DFT results

As measured, HfIrGe (Pnma) has a band gap of 0 eV (a metal, no gap). HfIrGe (P-62m, #189) was studied in r2SCAN meta-GGA, where its theoretical electronic band gap E_g with SOC included equals 0.00 eV.

La2YScSe6 (P21/c) was studied in r2SCAN+rVV10, where its shear elastic modulus equals 29.4 GPa, its Young's modulus of elasticity equals 76.5 GPa, its Poisson's ratio σ equals 0.30, its ρ equals 5.48 g/cm^3, its incompressibility K equals 62.0 GPa and its universal anisotropy index A^U equals 0.51.